K5Tl3O (Cmcm): theory against experiment

Volume
- calculated, DFT-r2SCAN: 33.63 Å³/atom
- lab: 33.10 Å³/atom (273 K, diffraction)